Q: What does GW (G0W0 from PBE) give for w-BN (space group P63mc)?
A: The calculated Eg is 6.87 eV.
When BN (hexagonal, P63/mmc) is measured, the band gap is 5.97 eV (bulk).

Q: What does PBEsol give for Hf3ZrC4 (space group R-3m) (-0.75% uniaxial strain along [0001])?
A: The calculated Eg is 0.00 eV.

Task: estimate the GFN1-xTB (tight binding) result for thiospinel CuTi2S4.
Answer: volume 17.9 Å^3/atom
In the lab, it shows a volume of 17.89 Å³/atom (293 K, diffraction).

Task: estimate the PBE+D3(BJ) result for Mo2SSe2Te (space group P3m1) (+0.75% biaxial strain in the (0001) plane).
Answer: volume 20.3 Å^3/atom

Q: What does r²SCAN give for Li2TiWO6 (space group P4/mmm)?
A: The heat of formation is -2.56 eV per atom.

Task: estimate the r²SCAN result for ScInN2 (space group P4/mmm) (+1% uniaxial strain along [110], other dimensions held) (remark: doubtful).
Answer: hole eff. mass (directional harmonic avg.) 0.599 m_0

Q: What does MACE-MPA-0 (machine-learned potential) give for Al2PBr (space group P-6m2) (remark: doubtful: it includes the strain energy of another functional's geometry)?
A: The heat of formation is -0.24 eV per atom.

Q: What does PBEsol give for matlockite-type BaFI (space group P4/nmm) (-0.8% uniaxial strain along [100]) (remark: without LO-TO splitting)?
A: The maximum zone-center phonon frequency (no LO-TO splitting) is 245 cm^-1.

Task: estimate the HSE06 result for indium phosphide (InP).
Answer: calculated lowest direct bandgap 1.205 eV
In the lab, it shows a band gap of 1.3 eV (300 K).

Task: estimate the PBE result for Zn4SnGeSi2N8 (space group P1) (-3% uniaxial strain along [100], other dimensions held).
Answer: calculated lowest direct bandgap 2.011 eV

Q: What does PBE give for a sheet of ZrSnSe4?
A: The density of states N(E) averaged over approximately EF ± 0.2 eV is 0.204 states/eV per atom and the average in-plane Young's modulus Y2D is 44.77 N/m.

Task: estimate the PBE+U result for Li2PdFeF7 (space group Imma).
Answer: total magnetic moment per atom 0.27 μB/atom

Task: estimate the PBEsol result for IrPt3Al4 (space group Pm).
Answer: volume 15.0 Å^3/atom

Task: estimate the PBEsol result for HfSnO4 (space group Cmmm) (+2.4% uniaxial strain along [001]).
Answer: volume 12.4 Å^3/atom

Task: estimate the LDA result for CoNiSi2 (space group Pmc21) (at 3 GPa).
Answer: density of states N(E) averaged over approximately EF ± 0.2 eV 0.343 states/eV per atom

Task: estimate the PBEsol result for NaAg3I4 (space group P-43m).
Answer: hole eff. mass (directional harmonic avg.) 0.520 m_0, VRH shear modulus G 3.79 GPa, modulus of elasticity (Hill average) 10.83 GPa, second-order elastic constant C11 28.89 GPa and second-order elastic constant C12 23.89 GPa

Q: What does PBE give for Sn2ZrTiO6 (space group Pmm2) (+2% uniaxial strain along [001])?
A: The a-axis length is 3.938 Å, the lattice constant b is 7.809 Å, the length of lattice vector c is 4.754 Å, the crystallographic density Dx is 5.367 g/cm^3, the mean nearest-neighbour distance is 2.003 Å and the shortest center-to-vertex distance in the Ti coordination polyhedron is 1.715 Å.

Q: What does PBEsol give for RuNiAl2 (space group P4/mmm) (+3% biaxial strain in the (001) plane) (remark: without LO-TO splitting)?
A: The maximum zone-center phonon frequency (no LO-TO splitting) is 404 cm^-1.

Task: estimate the PBE result for Zr2MoSnTe8 (space group P2/m).
Answer: volume 31.3 Å^3/atom

Q: What does LDA give for SrFeSO2 (space group P4/mmm)?
A: The heat of formation is -1.67 eV per atom.

Task: estimate the PBEsol result for cubic lanthanum dihydride (started as fluorite).
Answer: volume 14.6 Å^3/atom
Measurements on it find a volume of 15.09 Å³/atom (diffraction).

Q: What does SevenNet-0 (machine-learned potential) give for Sr3TiRuO7 (space group I4mm)?
A: The heat of formation is -2.56 eV per atom.

Task: estimate the EAM (force field) result for Ag3Al (space group Fm-3m).
Answer: frequency of the lowest Γ-point optical mode (negative values denote imaginary frequencies) 109.0 cm^-1

Q: What does EAM (force field) give for Cu2Al3 (space group Immm) (+1.6% uniaxial strain along [100], other dimensions held)?
A: The E_strained − E_unstrained is 3.450 meV atom⁻¹ and the uniaxial stress (tension positive) is 5.156 GPa.